Computed values

| formula | symmetry | case | functional | result | experimental value |
|---|---|---|---|---|---|
| NH₄FeS₂ | C2/c, no. 15 | - | DFT-r2SCAN | calculated band gap 1.30 eV | - |
| W2OsB | P212121 | - | DFT-PBE | magnetic moment 0.00 μB/atom | - |
| TaNSe | Pmmn, no. 59 | - | DFT-r2SCAN | formation energy -1.08 eV/atom | - |
| MgTeS₃O₁₂ | R3, no. 146 | - | DFT-r2SCAN | density 2.81 g/cm³; energy above competing phases 43 meV/atom; cohesive energy 4.27 eV/atom | - |
| NiRb₂P₂ | Cmcm, no. 63 | - | DFT-PBE | volume 27.8 Å³/atom | - |
| WTiC₂ | P6₃/mmc, no. 194 | ion: C, by: vacancy | the learned potential PET-MAD (on structures that it relaxed and DFT didn't) | migration barrier for C by vacancies, by a learned potential 3.95 eV; migration barrier for C by vacancies in all three directions, by a learned potential 4.38 eV | - |
| Li2ZnO2 | P2/m | - | r2SCANh | magnetic moment 0.00 μB/atom | - |
| ordered FeBr₁.₅Cl₁.₅ | R32, no. 155 | - | r2SCAN+U+rVV10 | formation energy -0.77 eV/atom | - |
| Gd₆Na₂C₃F₈ | P3̄m1, no. 164 | - | DFT-PBE | magnetic moment 0.00 μB/atom | - |
| Co₂KCs₄F₁₂ | P4/mmm, no. 123 | - | r2SCAN+U | density 4.22 g/cm³ | - |
| FeLi₂O₃ | Cmc2₁, no. 36 | - | r2SCAN+U | largest altermagnetic splitting 0.26 eV; mean altermagnetic splitting 0.035 eV; lead of the best altermagnetic order over the best other 2.4 meV per magnetic atom | - |
| AlZn₃Ca₂ | R3̄m, no. 166 | - | DFT-PBE | density 4.10 g/cm³; energy above competing phases 11 meV/atom; cohesive energy 2.06 eV/atom; states at Fermi level 0.42 per eV per atom | - |
| Al₃La₂I₁₂Cl₃ | P2₁, no. 4 | - | DFT-r2SCAN | density 2.47 g/cm³; energy above competing phases 25 meV/atom; cohesive energy 3.24 eV/atom | - |
| Ti3Sb | Pm-3n | - | DFT-r2SCAN | volume 17.9 Å³/atom | volume = 17.76 Å³/atom (diffraction) |
| double perovskite strontium aluminum tantalate | Fm3̄m, no. 225 | - | r2SCAN, from the elastic constants | longitudinal sound speed of a polycrystal 7.18 km/s; shear sound speed of a polycrystal 4.21 km/s; Debye temperature from the elastic constants 609 K | - |
| Sb2Te3 | I4/m | - | r2SCAN+D4 | volume 31.5 Å³/atom | Sb2Te3 (R-3m): volume = 31.24 Å³/atom (diffraction) |